According to PBEsol+SOC, Cu$_4$P$_6$N$_{12}$O in I-43m has a net spin moment of 0.17 μB/atom. According to r²SCAN, AuPd$_3$Fe$_2$ in P4/mmm (FM state) has a net spin moment of 1.21 μB/atom. According to v2-sregTM, Ir$_4$Mn$_5$ in I4/mmm (pressure: 6 GPa) (remark: not the ground state; doubtful: the run may have ended in a false, metastable or unconverged electronic or spin state) has a net spin moment of 0.54 μB/atom. According to LDA (VWN), nickel oxide in Fm-3m (remark: doubtful) has a net spin moment of 0.17 μB/atom. According to revTPSS, AlFe$_2$BiO$_6$ in P4/mmm has a net spin moment of 0.58 μB/atom. According to r2SCAN+rVV10, Ta2MnPd9 in I4/mmm (-1.2% uniaxial strain along [100]) (remark: not the ground state) has a net spin moment of 0.42 μB/atom. At the GGA-PBEsol level, Cu$_2$RuFeO$_8$ in I-4 shows a net spin moment of 0.08 μB/atom. At the rVV10 level, GaFeMnV in F-43m (uniaxially strained by +3.6% along [111]) shows a net spin moment of 0.24 μB/atom. In the lab, unstrained GaFeMnV (alloy, disordered L2_1-type Heusler, Fe/Mn mixed 50:50, Fm-3m) shows a saturation moment per atom of 0.23 μB (5 K, isothermal magnetization). At the LAK level, Pt$_3$Co$_4$Ti in I4/mmm (pressure: 9 GPa) (remark: doubtful) shows a net spin moment of 0.90 μB/atom. At the TM level, Au4MnNiGe2S8 in Amm2 shows a net spin moment of 0.32 μB/atom. According to HSE, UCuP2 in P4/nmm has a net spin moment of 0.52 μB/atom. As measured, UCuP2 (I4/mmm) has a net moment of 0.245 μB/atom (by magnetic measurements, on a single crystal). According to r²SCAN, Zn$_4$CuO$_5$ in Immm has a net spin moment of 0.10 μB/atom.